First-principles data

Within r²SCAN+rVV10, Fr2CuMnS4 (space group Fddd) is found to have a minimum manganese–sulfur bond distance d_min of 2.13 angstrom, a minimum copper–sulfur bond distance d_min of 2.27 angstrom and a minimum francium–sulfur bond distance d_min of 3.54 angstrom.
Within r²SCAN+U, rutile MnF2 (space group P42/mnm) is found to have an electric field gradient Vzz at Mn of 2.64 ×10²¹ V/m², an EFG asymmetry parameter η at the Mn site of 0.15, a Mn quadrupolar coupling constant CQ (absolute value) of 21.0 MHz, a highest Mn NQR frequency of 6.28 MHz, an electric field gradient Vzz at F of -5.69 ×10²¹ V/m² and an EFG asymmetry parameter η at the F site of 0.35.
C14H14CoN8O2 (space group P21/c) was studied in r²SCAN+rVV10, where its electric field gradient Vzz at Co equals -11.7 ×10²¹ V/m², its EFG asymmetry parameter η at the Co site equals 0.97, its Co quadrupolar coupling constant CQ (absolute value) equals 119 MHz, its highest Co NQR frequency equals 22.9 MHz, its electric field gradient Vzz at O equals -18.5 ×10²¹ V/m² and its EFG asymmetry parameter η at the O site equals 0.33.
Within r2SCAN, BaLa4Al5 (space group P4/mmm) is found to have an ε2^inter(3 eV) of 9.7 and an ε2^inter(5 eV) of 4.6.
HfRh2Ag (space group P4/mmm) was studied in r2SCAN, where its unscreened Drude plasma energy equals 4.18 eV, its minimum unscreened ħω_p over polarizations equals 3.63 eV, its position of the lowest plasmon resonance equals 12.72 eV, its total solar absorptance of an opaque surface equals 45 %, its luminous transmittance of a 10 nm thick film equals 13 % and its hyperbolic bandwidth equals 0.00 eV.
Within r²SCAN shifted to the HSE06 gap, Cs4CdGe2O7 (space group P-1) is found to have a direct absorption onset at α = 1 μm⁻¹ of 4.42 eV, a calculated absorption onset relative to the band gap of 0.69 eV, a direct absorption onset at α = 10 μm⁻¹ of 5.33 eV, an optical absorption coefficient for vertical transitions at a wavelength of 589 nm of 0.00 per μm and an ideal solar cell efficiency for a 0.5 μm thick absorber with direct absorption only of 0.0 %.
Ba4U3S10 (space group I4/mmm) was studied in r²SCAN+rVV10, where its n(Ba 5p) per atom summed over filled states equals 6.0, its centre of gravity of the occupied Ba 5p states with respect to the Fermi energy equals -14.58 eV, its n(U 6d) per atom summed over filled states equals 2.6, its n(U 5f) per atom summed over filled states equals 3.0, its centre of gravity of the occupied U 5f states with respect to the Fermi energy equals -1.45 eV and its n(S 3p) per atom summed over filled states equals 4.8.
Ti2MnCo (space group P4/mmm) was studied in r2SCAN, where its calculated energy band gap equals 0.00 eV.
WMoRu6 (space group P-6m2) was studied in r2SCAN, where its electric field gradient Vzz at W equals -7.50 ×10²¹ V/m², its EFG asymmetry parameter η at the W site equals 0.00, its electric field gradient Vzz at Mo equals -3.29 ×10²¹ V/m², its EFG asymmetry parameter η at the Mo site equals 0.00, its Mo quadrupolar coupling constant CQ (absolute value) equals 1.75 MHz and its highest Mo NQR frequency equals 0.525 MHz.
Er5Pd2In4 (space group Pbam) was studied in r2SCAN, where its n(In 5p) per atom summed over filled states equals 2.3 and its centre of gravity of the occupied In 5p states with respect to the Fermi energy equals -2.30 eV.
Within HSE06, K2NaZn2H5C4O14 (space group P21/c) is found to have a calculated Eg (direct) of 6.40 eV and a calculated band gap in the presence of spin-orbit coupling of 6.40 eV.
As measured, ZrSiO4 (I41/amd) has a band gap of 7.1 eV (estimate from synchrotron-excited luminescence spectra). ZrSiO4 (space group I41/amd) was studied in GW (G0W0@r²SCAN), where its calculated energy band gap equals 7.30 eV.